Within r2SCAN meta-GGA, C1 N1 Nb1 Zr1 in P3m1 is found to have an e-ph resistivity at room temperature (I ∥ ab) of 31.69 μΩ-cm, a phonon contribution to the c-axis resistivity at room temperature of 16.47 μΩ-cm, an EPC constant λ of 0.281 and an electronic mean free path at room temperature of 12.84 nm.
hexagonal PdTe was studied in DFT (PBEsol), where its e-ph resistivity at room temperature (I ∥ ab) equals 25.27 μΩ-cm, its phonon contribution to the c-axis resistivity at room temperature equals 16.86 μΩ-cm, its EPC constant λ equals 0.641 and its electronic mean free path at room temperature equals 5.591 nm. When it is measured, the resistivity is 61.7 μΩ cm (NiAs-type hexagonal, single crystal, 300 K, four-probe resistivity) and the electron–phonon coupling constant is 0.7 (polycrystal, by McMillan's formula, McMillan formula from Tc and a Debye temperature of 200 K).
Au1 Ge1 Sc1 in P6₃mc (+1% biaxial strain in (0001), no Poisson relaxation) was studied in DFT (PBEsol) (remark: doubtful), where its e-ph resistivity at room temperature (I ∥ ab) equals 47.92 μΩ-cm, its phonon contribution to the c-axis resistivity at room temperature equals 126.9 μΩ-cm, its EPC constant λ equals 0.198 and its electronic mean free path at room temperature equals 37.84 nm. In experiments on unstrained Au1 Ge1 Sc1 (P63mc), the resistivity is 60 μΩ cm (polycrystal, 300 K).
D022 NbAl₃ (pressurized to 5 GPa) was studied in DFT (PBEsol) (remark: doubtful), where its e-ph resistivity at room temperature (I ∥ ab) equals 18.75 μΩ-cm, its phonon contribution to the c-axis resistivity at room temperature equals 16.20 μΩ-cm, its EPC constant λ equals 0.052 and its electronic mean free path at room temperature equals 50.76 nm.
Mo1 N3 Nb2 in P-6m2 was studied in DFT (PBEsol), where its e-ph resistivity at room temperature (I ∥ ab) equals 39.06 μΩ-cm, its phonon contribution to the c-axis resistivity at room temperature equals 55.62 μΩ-cm, its EPC constant λ equals 0.884 and its electronic mean free path at room temperature equals 4.226 nm.
Within DFT (PBEsol), fcc Al ((111) in-plane biaxial strain of +1.6%) is found to have an e-ph resistivity at room temperature (I ∥ ab) of 2.473 μΩ-cm, a phonon contribution to the c-axis resistivity at room temperature of 2.648 μΩ-cm, an EPC constant λ of 0.440 and an electronic mean free path at room temperature of 21.20 nm. Measurements on unstrained Al (Fm-3m) find a resistivity of 2.8 μΩ cm (bulk value) and an electron–phonon coupling constant of 0.38 (by McMillan's formula). Measurements on unstrained Al (fcc, Fm-3m) find a resistivity of 2.7 μΩ cm (298 K).
Ge1 Mo1 Si1 in I4mm was studied in r2SCAN meta-GGA (remark: doubtful), where its e-ph resistivity at room temperature (I ∥ ab) equals 19.92 μΩ-cm, its phonon contribution to the c-axis resistivity at room temperature equals 14.55 μΩ-cm, its EPC constant λ equals 0.080 and its electronic mean free path at room temperature equals 37.28 nm.
Within DFT (PBEsol), hexagonal close-packed Sr (remark: doubtful: the result may have an error that comes from the set-up or the analysis) is found to have an e-ph resistivity at room temperature (I ∥ ab) of 29.41 μΩ-cm and a phonon contribution to the c-axis resistivity at room temperature of 18.72 μΩ-cm. Measurements on Sr (Fm-3m) find a resistivity of 13 μΩ cm and a resistivity of 13.4 μΩ cm (298 K).
Within DFT (PBEsol), shandite Ni₃Sn₂S₂ (+1.5% biaxial strain in (0001), no Poisson relaxation) is found to have an e-ph resistivity at room temperature (I ∥ ab) of 42.81 μΩ-cm, a phonon contribution to the c-axis resistivity at room temperature of 94.47 μΩ-cm, an EPC constant λ of 0.430 and an electronic mean free path at room temperature of 5.602 nm. In experiments on unstrained Ni3Sn2S2 (R-3m), the resistivity is 40 μΩ cm (polycrystal, 98% dense, 300 K, Linseis LSR3-800).
beta-tin Si was studied in DFT (PBEsol), where its e-ph resistivity at room temperature (I ∥ ab) equals 5.383 μΩ-cm, its phonon contribution to the c-axis resistivity at room temperature equals 6.946 μΩ-cm, its EPC constant λ equals 0.675 and its electronic mean free path at room temperature equals 12.41 nm.
breithauptite (NiSb) was studied in DFT (PBEsol), where its e-ph resistivity at room temperature (I ∥ ab) equals 8.156 μΩ-cm, its phonon contribution to the c-axis resistivity at room temperature equals 10.49 μΩ-cm, its EPC constant λ equals 0.292 and its electronic mean free path at room temperature equals 11.95 nm.
bcc Ta (+3% biaxial strain in (001), no Poisson relaxation) was studied in r2SCAN meta-GGA, where its e-ph resistivity at room temperature (I ∥ ab) equals 19.96 μΩ-cm, its phonon contribution to the c-axis resistivity at room temperature equals 18.91 μΩ-cm, its EPC constant λ equals 1.187 and its electronic mean free path at room temperature equals 2.661 nm. When unstrained Ta (Im-3m) is measured, the electron–phonon coupling constant is 0.7 (tunnelling). When unstrained Ta (bcc, Im-3m) is measured, the resistivity is 12.4 μΩ cm (293 K) and the resistivity is 12.45 μΩ cm (298 K).